Task: estimate the GGA-PBE result for TaNbFe₄Ga₂ (space group R3̄m).
Answer: atomic volume 12.9 Å^3/atom

Q: What does DFT-LDA give for Pb₅C₄Ge (space group Imm2)?
A: The atomic volume is 19.1 Å^3/atom.

Q: What does SevenNet-l3i5 (machine-learned potential) give for Sn₂CSe₆ (space group C222) (remark: doubtful: it relaxed to a cell whose proportions differ from the given one's by over 8%)?
A: The atomic volume is 36.6 Å^3/atom.

Task: estimate the MACE-MPA-0 (machine-learned potential) result for MgSO₄ (space group F4̄3m) (external pressure of 1.5 GPa).
Answer: atomic volume 19.8 Å^3/atom
In the lab, MgSO4 (Pnma) at ambient pressure shows a volume of 11.30 Å³/atom (4 K, diffraction).

Q: What does r²SCAN give for Ag2V3S6Te (space group P-62m) (+1.2% uniaxial strain along [1-100])?
A: The atomic volume is 17.9 Å^3/atom.
Measurements on unstrained Ag2V3S6Te (P-62m) find a volume of 17.74 Å³/atom (293 K, diffraction).

Task: estimate the rigid-ion Morse (force field) result for ilmenite NiTiO3 (space group R-3) (-1.2% uniaxial strain along [1-100]).
Answer: atomic volume 10.3 Å^3/atom
When unstrained NiTiO3 (R-3) is measured, the volume is 10.08 Å³/atom (diffraction).

Q: What does GGA-PBEsol give for Fe₃AlH (space group Pm3̄m) (ferromagnetic)?
A: The atomic volume is 9.6 Å^3/atom.

Task: estimate the GGA-PBE result for ordered Ge₀.₅Si₀.₅O₂ (space group I4̄) (+1.5% (110) biaxial strain).
Answer: atomic volume 16.2 Å^3/atom

Task: estimate the PBE+U result for Cs₄CuVF₈ (space group I4/mcm).
Answer: atomic volume 20.3 Å^3/atom

Q: What does MACE-MPA-0 (machine-learned potential) give for Au₃Bi (space group Fm3̄m)?
A: The atomic volume is 21.0 Å^3/atom.

Task: estimate the PET-OMAD-S (machine-learned potential) result for Sn3GeSi2N8 (space group Pm).
Answer: atomic volume 13.6 Å^3/atom

Q: What does MACE-MPA-0 (machine-learned potential) give for AgO (space group R3m)?
A: The atomic volume is 16.6 Å^3/atom.
Experiment gives AgO (C2/c) a volume of 13.31 Å³/atom (diffraction).

Task: estimate the rev-vdW-DF2 result for WMoSeTe₃ (space group P3m1) (-2.25% (0001) biaxial strain).
Answer: atomic volume 23.3 Å^3/atom

Q: What does non-SCC DFTB (tight binding) give for ST12 C?
A: The atomic volume is 5.7 Å^3/atom.
Experiment gives C (Fd-3m) a volume of 5.67 Å³/atom (313 K, diffraction).

Task: estimate the GGA-PBE result for HfZrSi2O8 (space group Pm).
Answer: atomic volume 10.4 Å^3/atom

Q: What does GGA-PBEsol give for PbZn4Se5 (space group I4/mmm)?
A: The atomic volume is 20.6 Å^3/atom.

Q: What does MACE-MPA-0+D3(BJ) (machine-learned potential) give for BeZn₃O₄ (space group P3m1)?
A: The atomic volume is 10.9 Å^3/atom.

Task: estimate the DFT-LDA result for orthorhombic BaPbO₃.
Answer: atomic volume 15.4 Å^3/atom
As measured, it has a volume of 15.44 Å³/atom (diffraction).

Q: What does MACE-MPA-0+D3(BJ) (machine-learned potential) give for beta-Y₂Si₂O₇ (-0.8% (100) biaxial strain)?
A: The atomic volume is 13.1 Å^3/atom.
Measurements on unstrained Y2Si2O7 (C2/m) find a volume of 12.92 Å³/atom (280 K, diffraction).

Task: estimate the r2SCAN+rVV10 result for In2SeS (space group P-6m2).
Answer: atomic volume 28.0 Å^3/atom

Task: estimate the LDA+U result for CuSbBr₂I₂ (space group P2/m) (external pressure of 1.5 GPa).
Answer: atomic volume 27.6 Å^3/atom

Task: estimate the PET-OMAD-S (machine-learned potential) result for HfTaCN (space group P3m1) (P3m1 configuration, 25% heteroatomic pairs).
Answer: atomic volume 11.6 Å^3/atom

Q: What does GGA-PBE give for K3Mo2Cl9 (space group P63/mmc)?
A: The atomic volume is 28.1 Å^3/atom.
Experimentally, K3Mo2Cl9 (P63/m) has a volume of 25.91 Å³/atom (diffraction).

Task: estimate the r²SCAN result for TaNb₃As₂P₂ (space group Pmm2).
Answer: atomic volume 16.7 Å^3/atom

Task: estimate the r2SCAN+rVV10 result for PbBr₂ (space group Cmce) (remark: doubtful: a label or description may not fit the structure that was computed).
Answer: atomic volume 36.0 Å^3/atom
In experiments on PbBr2 (Pnma), the volume is 30.34 Å³/atom (diffraction).

Task: estimate the PET-OMat-S+D3(BJ) (machine-learned potential) result for Al2SeS (space group P-6m2).
Answer: atomic volume 22.9 Å^3/atom

Task: estimate the GGA-PBEsol result for CsBa (space group C2/m) (+0.5% uniaxial strain along [010]).
Answer: atomic volume 76.8 Å^3/atom

Task: estimate the SevenNet-0 (machine-learned potential) result for cinnabar HgTe (-0.5% (0001) biaxial strain).
Answer: atomic volume 33.0 Å^3/atom
In the lab, unstrained HgTe (F-43m) shows a volume of 34.01 Å³/atom (diffraction).

Q: What does PBE+D3(BJ) give for pyrite-type RuS₂ (space group Pa3̄) (initial structure: P1)?
A: The atomic volume is 14.6 Å^3/atom.
Measurements on RuS2 (Pa-3) find a volume of 14.72 Å³/atom (diffraction).

Q: What does GGA-PBE give for Sr2FeP3 (space group P21/c)?
A: The atomic volume is 22.4 Å^3/atom.

Task: estimate the GGA-PBE result for ordered GaAs₀.₅Sb₀.₅ (space group Pmc2₁) (under uniaxial strain of -2% in the [100] direction).
Answer: atomic volume 26.5 Å^3/atom

Q: What does PET-OMat-S+D3(BJ) (machine-learned potential) give for As2Te3 (space group C2/m)?
A: The atomic volume is 27.6 Å^3/atom.
In experiments on As2Te3 (C2/m), the volume is 28.47 Å³/atom (diffraction).